| Formula | Space group | System | measured | Functional | Remark | Result |
|---|---|---|---|---|---|---|
| WReIrB6 | Cm | - | - | r²SCAN | - | formation enthalpy -0.28 eV atom⁻¹ |
| CoMnS2 | P-3m1 | - | - | r²SCAN | - | largest site-resolved magnetic moment 4.18 Bohr magnetons; volume magnetization μ_0M 0.37 T; E(lowest non-FM order) − E(FM) -94 meV per magnetic atom |
| tetragonal LaOs2Al2B | P4/mmm | - | - | r²SCAN | - | ρ_calc 9.58 g/cc; E_hull (compound itself excluded from the hull) -32 meV/atom; cohesive energy 6.18 eV atom⁻¹; density of states at the Fermi level 0.31 per eV per atom |
| FeP2O7 | P21 | - | - | r²SCAN+U | - | formation enthalpy -2.06 eV atom⁻¹ |
| monoclinic K2Cr3Cl2F6 | P21/c | - | - | r²SCAN+U | - | formation enthalpy -2.57 eV atom⁻¹ |
| cubic CsFeO2 | - | gap: HSE06, wavelength: 589, thickness: 500 | - | r²SCAN+U with independent particles and HSE06's gap, where absorption reaches 1 per μm | by direct transitions alone, 0.09 eV above the indirect gap | E(α = 1 μm⁻¹) 5.07 eV |
| orthorhombic NaBeP | Pnma | - | - | r²SCAN, on the structure from LAK, of the electrons alone, at long wavelengths | - | n_r2SCAN 2.740; Δn (r2SCAN) 0.107 |
| orthorhombic Li12O5(O2) | Cmmm | - | - | HSE | - | calculated minimum vertical gap between the valence and conduction bands 5.81 eV |
| trigonal Y2Zr4CN2 | P-3m1 | - | - | rev-vdW-DF2 | - | ρ_calc 6.05 g/cc; E_hull (compound itself excluded from the hull) 89 meV/atom; density of states at the Fermi level 0.71 per eV per atom |
| K2MnBH6 | P-3m1 | - | - | r²SCAN | - | calculated VBM–CBM gap 2.25 eV |
| KSrRu4As4 | P4/mmm | - | - | r²SCAN | - | shear elastic modulus 32 GPa; elastic modulus (E) 82 GPa |
| BaAg2SiS4 | I222 | - | - | r²SCAN | - | ρ_calc 4.56 g/cc; E_hull (compound itself excluded from the hull) -33 meV/atom; cohesive energy 4.09 eV atom⁻¹ |
| rhombohedral La2MgBe2O6 | R-3m | - | - | r²SCAN | - | high-frequency dielectric constant ε_∞ (r2SCAN) 4.23 |
| Sc3P2 | Pnma | - | - | r²SCAN | - | ρ_calc 3.46 g/cc; E_hull (compound itself excluded from the hull) -24 meV/atom; cohesive energy 5.20 eV atom⁻¹; density of states at the Fermi level 0.51 per eV per atom |
| rhombohedral GdAl3 | R-3m | - | - | r²SCAN | - | largest site-resolved magnetic moment 7.17 Bohr magnetons; volume magnetization μ_0M 0.00 T; magnitude of the spin polarization at the Fermi level 0.0 %; E(lowest non-FM order) − E(FM) -33 meV per magnetic atom |
| D022-TiGa3 | I4/mmm | - | - | GGA-PBE | - | compression modulus 100 GPa |
| tetragonal EuCuBeSi2 | I-4m2 | - | - | r²SCAN | - | average volume per atom 15.9 Å^3/atom |
| hexagonal CaThF6 | P-6m2 | - | - | HSE | - | net magnetic moment μ 0.00 μ_B/atom |
| cubic Zr6Fe14Co8Zn | Fm-3m | - | - | r²SCAN | - | largest site-resolved magnetic moment 2.85 Bohr magnetons; volume magnetization μ_0M 1.29 T; magnitude of the spin polarization at the Fermi level 36 %; E(lowest non-FM order) − E(FM) 92 meV per magnetic atom |
| trigonal MgBe2N2 | P-3m1 | - | - | r²SCAN+rVV10 | - | ρ_calc 3.10 g/cc; E_hull (compound itself excluded from the hull) -99 meV/atom; cohesive energy 5.10 eV atom⁻¹ |
| triclinic BaGa2GeSe6 (BGGSe) | P1 | - | BaGa2GeSe6 (alloy, R3): band gap = 2.22 eV | GW (G0W0@r²SCAN) | - | calculated VBM–CBM gap 3.20 eV |
| rhombohedral FrYS2 | R-3m | - | - | r²SCAN+rVV10 | - | net magnetic moment μ 0.00 μ_B/atom |
| hexagonal Li2BC3 | P6/mmm | - | - | GGA-PBE | - | formation enthalpy -0.17 eV atom⁻¹ |
| tetragonal HgMnS2 | I-42d | - | - | r²SCAN+rVV10 | - | calculated VBM–CBM gap 1.27 eV |
| half-Heusler HfPtPb | F-43m | - | - | r²SCAN with spin-orbit coupling | - | overall uniaxial spin fraction at the conduction band minimum in r²SCAN 33 %; r2SCAN VBM valley splitting 0.000 meV |
| NaInS2 | Cm | - | - | HSE | - | calculated minimum vertical gap between the valence and conduction bands 1.61 eV |
| monoclinic Mg3SiS4Br2 | P21 | - | - | HSE | - | calculated VBM–CBM gap 4.60 eV |
| monoclinic Hg2OBr | C2/c | - | - | HSE | - | calculated minimum vertical gap between the valence and conduction bands 2.68 eV |
| LiY2Ir3 | P63/mmc | - | - | r²SCAN | - | formation enthalpy -0.68 eV atom⁻¹ |
| triclinic Cs3NiO2(O2)2 | P1 | - | - | r²SCAN+U | - | largest site-resolved magnetic moment 0.80 Bohr magnetons; volume magnetization μ_0M 0.15 T; E(lowest non-FM order) − E(FM) 2 meV per magnetic atom |
| monoclinic Na2CuPO4 | Pc | element: Na | - | r²SCAN | - | average binding energy of the Na atoms 3.48 eV atom⁻¹; average voltage for full Na extraction 3.48 V; ΔV/V_0 on Na insertion (V_0 = volume of the Na-free host) 36.7 %; energy above competing phases after complete Na removal 189 meV/atom; gravimetric energy density as a cathode for Na-ion batteries 911 Wh/kg |
| trigonal NaBiNi2O6 | P312 | - | - | HSE | - | calculated VBM–CBM gap 2.43 eV |